NiSe2 (Pa-3): theory against experiment

Volume. Calculations give 17.52 Å³/atom with PET-OMat-S (machine-learned potential), 16.51 Å³/atom with PET-OMAD-S (machine-learned potential), 17 Å³/atom with r2SCAN+rVV10, 16.07 Å³/atom with DFT-LDA, 17.45 Å³/atom with GGA-PBE, 16.53 Å³/atom with GGA-PBEsol, 17.34 Å³/atom with MACE-MPA-0 (machine-learned potential) and 18.17 Å³/atom with rVV10. In the lab it is 17.65 Å³/atom (diffraction).